Calculated properties

rhombohedral scandium aluminum indium oxide Sc₂AlInO₆ [R3] by DFT (PBE) => volume 11.4 Å³ per atom
Cd6Te5Se [P31m] by DFT (PBE) => volume 35.1 Å³ per atom
rhombohedral gallium scandium aluminum oxide GaSc₂AlO₆ [R3] by DFT (PBE) => volume 10.6 Å³ per atom
monoclinic yttrium niobium oxide YNbO₄ [P2₁] by SevenNet-0 (machine-learned potential) => volume 12.5 Å³ per atom [measured: YNbO4 (C2/c): volume = 12.22 Å³/atom (diffraction)]
LuThAl6 [P-6m2] by r2SCAN meta-GGA => volume 20.0 Å³ per atom
Cd3SSe2 [Cmc21] by Stillinger-Weber (force field) => volume 26.7 Å³ per atom
RbCuTiPN [Pmm2] by DFT (PBEsol) => volume 19.9 Å³ per atom
triclinic GaIn₃S₄Se₂ [P1] by DFT-LDA => volume 21.7 Å³ per atom